Q: What does hybrid DFT (HSE06) give for matlockite-type bismuth chloride oxide?
A: The computed smallest direct band-gap energy Eg,dir is 4.28 eV, the computed E_gap with SO coupling is 3.26 eV, the theoretical density is 7.26 g cm⁻³ and the energy above the convex hull of competing phases is -71 meV per atom.
When it is measured, the smallest direct gap is 3.5 eV (298 K, optical absorption), the band gap is 3.3 eV (layered tetragonal, powder, diffuse reflectance) and the density is 7.72 g/cm³ (tetragonal, 298 K).

Q: What does hybrid DFT (HSE06) give for YZn2SbO6 (R3, rhombohedral)?
A: The computed smallest direct band-gap energy Eg,dir is 4.32 eV, the theoretical density is 6.10 g cm⁻³ and the energy above the convex hull of competing phases is 50 meV per atom.

Task: estimate the hybrid DFT (HSE06) result for antiperovskite Li3HS.
Answer: computed smallest direct band-gap energy Eg,dir 5.75 eV

Task: estimate the hybrid DFT (HSE06) result for MgSeS (P2_13, cubic).
Answer: computed smallest direct band-gap energy Eg,dir 3.22 eV

Q: What does hybrid DFT (HSE06) give for K2Cd(SeO3)2 (R-3m, rhombohedral)?
A: The computed smallest direct band-gap energy Eg,dir is 5.68 eV.

Q: What does hybrid DFT (HSE06) give for LuAgSe2 (P2_12_12_1, orthorhombic)?
A: The computed smallest direct band-gap energy Eg,dir is 2.02 eV.

Q: What does hybrid DFT (HSE06) give for Mg2BiI (R-3m, rhombohedral)?
A: The computed smallest direct band-gap energy Eg,dir is 1.39 eV.

Task: estimate the hybrid DFT (HSE06) result for KC2O3F3 (P1, triclinic).
Answer: computed smallest direct band-gap energy Eg,dir 7.81 eV

Task: estimate the DFT (r2SCAN) result for KMg2Zn2As3 (R-3m, rhombohedral).
Answer: computed smallest direct band-gap energy Eg,dir 1.09 eV

Task: estimate the hybrid DFT (HSE06) result for Ba2Be3N3Cl (P321, trigonal).
Answer: computed smallest direct band-gap energy Eg,dir 0.82 eV

Task: estimate the DFT (r2SCAN) result for Mg3InSb3 (C2221).
Answer: computed smallest direct band-gap energy Eg,dir 0.77 eV

Task: estimate the r²SCAN+D4 result for Sc3AsO6 (I2_13, cubic).
Answer: computed smallest direct band-gap energy Eg,dir 2.72 eV

Task: estimate the hybrid DFT (HSE06) result for spinel magnesium indium selenide.
Answer: computed smallest direct band-gap energy Eg,dir 1.75 eV

Q: What does hybrid DFT (HSE06) give for TlF (F-43m)?
A: The computed smallest direct band-gap energy Eg,dir is 3.82 eV.

Task: estimate the hybrid DFT (HSE06) result for SbAsI3Br3 (R3).
Answer: computed smallest direct band-gap energy Eg,dir 3.01 eV

Task: estimate the DFT (r2SCAN) result for Si2N2Te (Cmc2_1, orthorhombic).
Answer: computed smallest direct band-gap energy Eg,dir 2.07 eV

Task: estimate the hybrid DFT (HSE06) result for Na5YW4O16 (I4_1/a, tetragonal).
Answer: computed smallest direct band-gap energy Eg,dir 5.74 eV

Q: What does r²SCAN+rVV10 give for K4Lu3SbSe8 (R-3m, rhombohedral)?
A: The computed smallest direct band-gap energy Eg,dir is 2.37 eV.

Task: estimate the hybrid DFT (HSE06) result for potassium peroxydicarbonate (KCO3) (P-1, triclinic).
Answer: computed smallest direct band-gap energy Eg,dir 6.74 eV

Q: What does HSE06+D3 give for calomel (mercury(I) chloride)?
A: The computed smallest direct band-gap energy Eg,dir is 4.07 eV, the theoretical density is 7.25 g cm⁻³ and the energy above the convex hull of competing phases is -91 meV per atom.
In the lab, it shows a density of 7.15 g/cm³ (298 K).

Q: What does r²SCAN+D4 give for ZnZrN2 (R-3m, rhombohedral)?
A: The computed smallest direct band-gap energy Eg,dir is 1.41 eV.

Task: estimate the hybrid DFT (HSE06) result for BaGaSiH (P3m1, trigonal).
Answer: computed smallest direct band-gap energy Eg,dir 1.52 eV and theoretical density 4.74 g cm⁻³

Q: What does hybrid DFT (HSE06) give for CsMgHF2 (P4/mmm, tetragonal)?
A: The computed smallest direct band-gap energy Eg,dir is 6.19 eV.

Q: What does hybrid DFT (HSE06) give for KNaMg2H3F3 (R-3m, rhombohedral)?
A: The computed smallest direct band-gap energy Eg,dir is 4.95 eV.